Calculated properties

Calculations on a neutral missing Te atom (VTe) (next to 3 Bi) in a sheet of Bi$_{3}$SbSe$_{3}$Te$_{3}$ (cell size N$_{atoms}$ = 20) with HSE06 (remark: doubtful) yield an electron affinity of 4.61 eV.
With HSE06+D3(BJ), we obtain for a freestanding sheet of δ-gallium selenide (P6$_{3}$mc, No. 186) (4 monolayers) an electron affinity of 3.73 eV. As measured, GaSe (phase not stated) has an electron affinity of 3.35 eV.
With PBEsol, we obtain for a (11-20)-oriented surface of BeCdHgSe$_{3}$ (P3m1, No. 156) (d$_{slab}$ = 6.1 Å) an electron affinity of 4.23 eV.
Calculations on the (11-20) surface of NaBiSe2 (R3m) (4.9 Å film) with PBEsol yield an electron affinity of 3.96 eV.
With PBEsol, we obtain for the (11-20) surface of rhombohedral GeSe (R3m) (3.9 Å film) an electron affinity of 4.07 eV. As measured, GeSe (Pnma) has an electron affinity of 4.27 eV (ionisation energy less the band gap).
Calculations on a freestanding sheet of ordered InSe$_{0.75}$S$_{0.25}$ (C2/m, No. 12) (layer count 1) with HSE06@PBE (remark: doubtful) yield an electron affinity of 4.15 eV.
With PBE, we obtain for a (010)-oriented surface of ordered In$_{0.5}$Ga$_{0.5}$P$_{0.5}$As$_{0.5}$ (Pm, No. 6) (d$_{slab}$ = 10.2 Å) an electron affinity of 3.94 eV.
With LDA, we obtain for a (11-20)-oriented surface of ordered In$_{0.6}$Ga$_{0.4}$P$_{0.4}$As$_{0.6}$ (R3m, No. 160) (d$_{slab}$ = 8.2 Å) an electron affinity of 3.99 eV.
Calculations on a (110)-oriented surface of cadmium telluride (CdTe) (d$_{slab}$ = 7.0 Å) with LAK yield an electron affinity of 3.63 eV. Experiment gives CdTe (F-43m) an electron affinity of 4.4 eV (approximate value).
Calculations on a freestanding sheet of ordered W$_{0.5}$Mo$_{0.5}$O$_{3}$ (Pm, No. 6) (layer count 1) with PBE (remark: doubtful) yield an electron affinity of 7.12 eV.
Calculations on a (11-20)-oriented surface of ordered InP$_{0.2}$As$_{0.6}$Sb$_{0.2}$ (R3m, No. 160) (d$_{slab}$ = 8.7 Å) with PBEsol yield an electron affinity of 4.03 eV.
With r2SCAN, we obtain for a freestanding sheet of ordered PbS$_{0.5}$Se$_{0.5}$ (remark: doubtful) an electron affinity of 2.74 eV.